With PBE, we obtain for ordered W0.5Mo0.5 (#146) (under uniaxial strain of +1% in the [1-100] direction) a lattice constant c of 8.725 angstrom, a density of 14.31 g/cm3, an average distance from each atom to its closest neighbor of 2.603 angstrom, a d_min(W–first shell) of 2.528 angstrom, a longest center-to-vertex distance in the W coordination polyhedron of 3.129 angstrom and an average transverse strain of -0.334 %.
With PBEsol, we obtain for Bi2TeO6 (#148) a conduction-band effective mass of 0.62 m₀.
Calculations on cubic ZrOS with PBEsol yield a calculated lowest direct bandgap of 3.043 eV.
Calculations on BiSb3Se3Te3 (R3m) (at 1.5 GPa) with LDA yield a volume of 28.0 Å3/atom.
With WC, we obtain for Sc2GaN3 (#139) a volume of 10.8 Å3/atom.
With SevenNet-l3i5 (machine-learned potential), we obtain for Pb2ZrSnO6 (Pmm2) (remark: without LO-TO splitting) a highest-frequency Γ mode without LO–TO splitting of 674 cm^-1.
Calculations on PbGeO2 (#129) with rVV10 yield a B0 of 39 GPa.
With PBE, we obtain for Zn2CdO3 (#36) a calculated lowest direct bandgap of 0.283 eV.
With PBE, we obtain for YSnGe (#63) a density of 6.491 g/cm3, an average distance from each atom to its closest neighbor of 3.002 angstrom, an a-axis length of 4.434 angstrom, a b-axis lattice constant of 10.36 angstrom, a lattice constant c of 6.241 angstrom and an average Sn-site bond length (10 nearest neighbors) of 3.142 angstrom.
With r2SCAN, we obtain for SnSe2 (I-42d) a calculated Eg of 1.65 eV. In the lab, SnSe2 (P-3m1) shows a band gap of 1.31 eV (indirect absorption edge at 5-300 K).
With HSE06, we obtain for CuSbS2 (#62) a calculated lowest direct bandgap of 1.857 eV. Experimentally, it has a smallest direct gap of 1.45 eV (powder, diffuse reflectance).
With PBE, we obtain for InGa2PAs2 (#44) an a-axis length of 4.114 angstrom, a b-axis lattice constant of 12.29 angstrom, a lattice constant c of 5.823 angstrom, a density of 4.906 g/cm3 and an average distance from each atom to its closest neighbor of 2.452 angstrom.
Calculations on a sheet of TaWTe4 with PBE yield a work function φ of 4.88 eV.
With MS2, we obtain for PbO (Fm-3m) (remark: doubtful: it includes the strain energy of another functional's geometry) a relative total energy (Cmce phase taken as zero) of 148.3 meV per atom.
With r2SCAN, we obtain for Sr (Im-3m) a volume of 55.5 Å3/atom. When Sr (Fm-3m) is measured, the volume is 56.32 Å³/atom (diffraction).
Calculations on Cd2OS (P3m1) (+1.2% biaxial strain in the (0001) plane) with PBEsol yield a volume of 20.3 Å3/atom.
Calculations on ScZnGaO4 (#160) (at the lattice parameters of ScZnInO4) with AM05 yield a conduction-band effective mass of 0.24 m₀.
Calculations on Fe2PtNi (Pmm2) (-0.5% biaxial strain in the (010) plane) with PBEsol yield a magnetization M of 1.55 μB/atom.
Calculations on PbZn2SeTe2 (#8) with PBEsol yield a conduction-band effective mass of 0.41 m₀.
With LDA, we obtain for BiSbSe2Te (R3m) (-0.75% biaxial strain in the (0001) plane) an elastic strain energy of 0.872 meV per atom and an average of the two in-plane principal stresses (tension taken as positive) of -0.662 GPa.
With r2SCAN, we obtain for Pt2BC2 (#139) (remark: without LO-TO splitting) a highest-frequency Γ mode without LO–TO splitting of 1545 cm^-1.
With WC, we obtain for Co2AgCu2 (C2/m) (+2% uniaxial strain along [001]) a magnetization M of 0.65 μB/atom.
Calculations on Ca2ZnN2 (I4/mmm) (+2.4% biaxial strain in the (001) plane) with PBE yield a directional harmonic mean hole mass ⟨1/mh*⟩⁻¹ of 0.803 m₀, an elastic strain energy of 8.066 meV per atom and an average of the two in-plane principal stresses (tension taken as positive) of 3.372 GPa.
With PBEsol, we obtain for Cu2ZnPbS4 (#31) a formation energy per atom of -0.37 eV/atom.
With EAM (force field), we obtain for Fe2PtPd2Ni3 (Pmm2) a B0 of 167 GPa.
With PBE, we obtain for Cu2InGaSe4 (I-4) (-1.5% biaxial strain in the (001) plane) an a-axis length of 5.689 angstrom, a lattice constant c of 11.78 angstrom, a density of 5.469 g/cm3, an average distance from each atom to its closest neighbor of 2.462 angstrom, a d_min(Se–first shell) of 2.430 angstrom and a longest center-to-vertex distance in the Se coordination polyhedron of 2.634 angstrom.
With PBE+U, we obtain for Ca2GdBiO6 (#225) a volume of 15.9 Å3/atom.
With LDA, we obtain for ordered Zr0.5Ti0.5N (#166) (+2% biaxial strain parallel to (0001), zero out-of-plane strain) an average distance from each atom to its closest neighbor of 2.189 angstrom, a d_min(Ti–first shell) of 2.166 angstrom and a longest center-to-vertex distance in the Ti coordination polyhedron of 2.166 angstrom.
With PBEsol, we obtain for B3Sb2As (#44) ((001) biaxial strain, ε = -1.5%) a conduction-band effective mass of 0.30 m₀.
With PBEsol+D3(BJ), we obtain for Na3OCl (#221) ((111) biaxial strain, ε = -2%) a volume of 16.7 Å3/atom. Experiment gives unstrained Na3OCl (Pm-3m) a volume of 18.18 Å³/atom (diffraction).
With PBE, we obtain for Al2O3 (#160) (remark: doubtful: it includes the strain energy of another functional's geometry) a relative total energy (R-3c phase taken as zero) of 98.74 meV per atom.
Calculations on α-GeTe with GW (G0W0@PBE) yield a calculated Eg of 0.45 eV. Experiment gives it a band gap of 0.6 eV (distorted rock salt).